Computed values

KAgHgS2 (space group #12), (010) plane strained biaxially by -1.5% by evGW@r2SCAN → theoretical band gap 1.21 eV
Sc2InN (space group #166), +2% [0001] uniaxial strain by AM05 → theoretical band gap 0.00 eV
Fe13Ge3 (space group #221), +1.5% equibiaxial strain in (001), other strain components zero by PBEsol+DMFT → theoretical band gap 0.00 eV
La3Au2Ga2 (space group #12) by HSE06 → theoretical band gap 0.00 eV
Mg2PtO4 (space group Cmmm) by LDA → theoretical band gap 1.81 eV
Hf3Pd4Si4 (space group #71), lattice parameters set to Hf3Ni4Si4 values by PBEsol → theoretical band gap 0.00 eV
PtIr3Al4 (space group Im-3m) by HSE06 → theoretical band gap 0.00 eV
Fe5SbAs3 (space group #44), shear strain of +2.25% between the [001] and [100] directions by r²SCAN → theoretical band gap 0.00 eV
ZrPt5Ag2 (space group I4/mmm) by WC → theoretical band gap 0.00 eV
SiBiTe3 (space group #148) by HSE06+D3 → theoretical band gap 1.36 eV; vs measured: band gap 0.25 eV (infrared absorption edge)
AlN by HSE06 → theoretical band gap 5.62 eV; vs measured: band gap 6.2 eV (2H, 300 K)
Mg3MoN4 (space group #31) by DSH → theoretical band gap 5.07 eV
NaSrSb (space group #194), +0.5% [1-100] uniaxial strain by TPSSh → theoretical band gap 0.33 eV
Zr3PtNiCuAl3 (space group #174) by HSE06 → theoretical band gap 0.00 eV
TaWV2S8 (space group #25), FM state by HSE06+D3(BJ) → theoretical band gap 0.00 eV
Bi3SbS3 (space group #11), (100) plane strained biaxially by -1% by HSE06 → theoretical band gap 1.04 eV
Ba2Li2HfS5 (space group #12) by HSE06 → theoretical band gap 2.06 eV
CuAlSiTe4 (space group #82), (001) plane strained biaxially by -2% by M06-HF → theoretical band gap 6.14 eV
Mg3ZnPb2S4Se2 (space group #1), (001) plane strained biaxially by +0.75% by TPSSh → theoretical band gap 2.57 eV
EuAuBi (space group #194), lattice parameters set to EuCuBi values by HSE06 → theoretical band gap 0.00 eV
Sn2SSe (space group P4/mmm), on the lattice of Pb2SSe by r²SCAN → theoretical band gap 0.00 eV
CdPt2Al (space group #123) by HSE06 → theoretical band gap 0.00 eV
ZnTe (space group #181) by HSE06 → theoretical band gap 1.27 eV; vs measured: ZnTe (F-43m): band gap 2.26 eV
NaSbTe2 (space group #15) by r²SCAN → theoretical band gap 0.51 eV; vs measured: NaSbTe2 (alloy, Fm-3m): band gap 0.47 eV
La2NiVO6 (space group R-3) by PBEsol+SOC → theoretical band gap 0.00 eV
Fe4CoGa2 (space group #166) by r²SCAN → theoretical band gap 0.00 eV
GeAsSe (space group Pnna), +2.25% biaxial strain in the (001) plane by CAM-B3LYP → theoretical band gap 4.83 eV
KMn2Cl7 (space group #65) by PBEsol (remark: not the ground state) → theoretical band gap 0.19 eV
Nb5MnPt4 (space group #123) by HSE06 → theoretical band gap 0.00 eV
LuAlB2O6 (space group R-3), +2.4% biaxial strain in the (0001) plane by r2SCAN+D4 → theoretical band gap 6.28 eV
Hf2NbSnS8 (space group #10), -2% [001] uniaxial strain by HSE06+D3(BJ) → theoretical band gap 0.00 eV
Rh3Co2 (space group #65) by HSE06 → theoretical band gap 0.00 eV